1. L12 TaCo3 [Pm-3m], +1.5% uniaxial strain along [111]: r²SCAN volume 12 Å³/atom; vs experimental value: unstrained TaCo3 (Pm-3m): volume 12.36 Å³/atom (diffraction)
2. PdNi2B [Cmcm], +0.5% biaxial strain in the (001) plane: MACE-MPA-0 (machine-learned potential) volume 11 Å³/atom
3. InScN2 [Pmc21]: TPSS volume 15 Å³/atom
4. BeCdSiO4 [I-4]: HSE06 volume 11 Å³/atom
5. MgTiF6 [P-31c]: HSE06 volume 13 Å³/atom
6. infinite-layer SrCuO2, under an applied pressure of 2 GPa: OFR2 volume 13 Å³/atom
7. CsY2TlS4 [P-6m2]: SG4 volume 26 Å³/atom
8. Sc2Co3Sn2 [R3m]: PET-OMat-S (machine-learned potential) volume 17 Å³/atom